First-principles data

compound & symmetry & system & method & volume [Å³/atom] & lab value \\
\hline
NaTe & R3m & - & BLYP & 35.2 & - \\
Au2CrO2 & P-3m1 & +0.5% biaxial strain in the (0001) plane & HISS & 13.1 & - \\
CaSc2Ni3 & P4/mmm & - & DFT (r2SCAN) & 16.9 & - \\
Mg4N2ClI & R-3m & - & DFT (PBEsol) & 15.6 & - \\
MnPt2Ga & Fm-3m & - & PET-OMat-S (machine-learned potential) & 15.0 & - \\
1T-titanium diselenide & - & +1.2% uniaxial strain along [1-100] & vdW-DF3-opt1 & 21.2 & unstrained TiSe2 (P-3m1): volume 21.60 Å³/atom (diffraction) \\
Hf3Au & Pm-3n & - & DFT (r2SCAN) & 20.1 & - \\
LuTiSi & P4/nmm & - & MACE-MPA-0 (machine-learned potential) & 19.3 & - \\
cubic gallium(III) arsenide & - & +3.6% uniaxial strain along [111] & DFT (LDA) & 23.0 & unstrained GaAs (F-43m): volume 22.59 Å³/atom (diffraction) \\
Cu4MnSe4 & I-42m & at 4 GPa & PET-OMat-S (machine-learned potential) & 18.7 & - \\
CdZn3Te4 & R3m & +3% uniaxial strain along [11-20] & DFT (PBEsol) & 29.7 & - \\
sodium hydrogen selenide & P2_1/m & - & CAM-B3LYP & 19.8 & - \\